Computed values

r2SCAN+rVV10 predicts that InAlSnO₄ (No. 12) has a total magnetic moment per atom of 0.00 μB per atom.
DFT-r2SCAN gives Zn₂Ru₂O₅ (No. 12) a formation energy of -1.05 eV atom⁻¹.
r2SCAN+U gives NaMn₆O₈(PO₄) (No. 142) a shear modulus of 86 GPa and a tensile modulus of 221 GPa.
DD-RSH-CAM predicts that monazite-type PbCrO₄ has a computed Eg (DD-RSH-CAM) of 3.59 eV. In experiments on it, the band gap is 2.3 eV (monazite, monoclinic P21/n, optical absorption).
DFT-r2SCAN predicts that TaMnCo₂ (No. 225) has a mean atomic volume of 13.2 Å³ per atom.
r2SCAN+rVV10 predicts that LiAl(CO3)2·10H2O (P-1) has a mean atomic volume of 7.2 Å³ per atom.
DFT-r2SCAN predicts that CaMnO3 (Pnma) has a maximal altermagnetic spin-splitting energy of 0.14 eV, an average altermagnetic (AM) splitting of opposite-spin bands of 0.026 eV and an energy of the lowest non-altermagnetic order relative to the lowest altermagnetic order of 1.2 meV per magnetic atom.
DFT-HSE06 gives AlSi₅B₂₃ (No. 1) a computed band-gap energy of 1.81 eV.